Simulation summary

| crystal | space group | case | theory | V/N [Å³/atom] | experiment |
|---|---|---|---|---|---|
| Re$_2$Se$_3$Te | #156 | - | PBE+D3(BJ) | 20.3 | - |
| Co$_3$NiSi$_4$ | #146 | - | WC | 10.8 | - |
| Na2TiWO6 | R3 | at 6 GPa | SevenNet-0+D3(BJ) (machine-learned potential) | 11.5 | - |
| MnCoF2Cl2 | Cmmm | - | GGA-PBE | 16.4 | - |
| TiMo$_2$Co$_2$Si$_3$ | #63 | pressurized to 4 GPa | PET-MAD-S 1.6 (machine-learned potential) | 12.8 | - |
| CsCl-type NiMn | - | - | GGA-PBEsol | 11.8 | volume = 13.23 Å³/atom (diffraction) |
| TiPtS2Se2 | P-3m1 | - | rev-vdW-DF2 | 20.3 | - |
| ThCr2Si2-type LaPd$_2$As$_2$ | - | - | PET-MAD-S 1.6 (machine-learned potential) | 19.5 | - |
| 2H-SiC | P63mc | +2.4% biaxial strain in the (10-10) plane | RPBE | 11.2 | unstrained SiC (P63mc): volume = 10.34 Å³/atom (diffraction) |
| ZrGeSi$_2$O$_8$ | #12 | pressurized to 4 GPa | rigid-ion Morse (force field) | 9.5 | - |
| Al$_3$PAs$_2$ | #44 | under uniaxial strain of -1.5% in the [010] direction | GGA-PBE | 22.5 | - |
| rock salt CaS | - | pressurized to 1 GPa | GGA-PBEsol | 22.0 | CaS (Fm-3m) at ambient pressure: volume = 23.03 Å³/atom (diffraction) |
| rutile ZnF$_2$ | #136 | - | GGA-PBEsol | 11.7 | volume = 11.56 Å³/atom (293 K, diffraction) |
| AlN | #216 | under uniaxial strain of +2% in the [001] direction | RPBE | 10.8 | unstrained AlN (P63mc): volume = 10.43 Å³/atom (diffraction) |
| argutite (GeO$_2$) | - | - | DFT-LDA | 9.2 | volume = 9.26 Å³/atom (diffraction) |
| LaYGa$_2$O$_6$ | #123 | pressurized to 6 GPa | r²SCAN | 11.0 | - |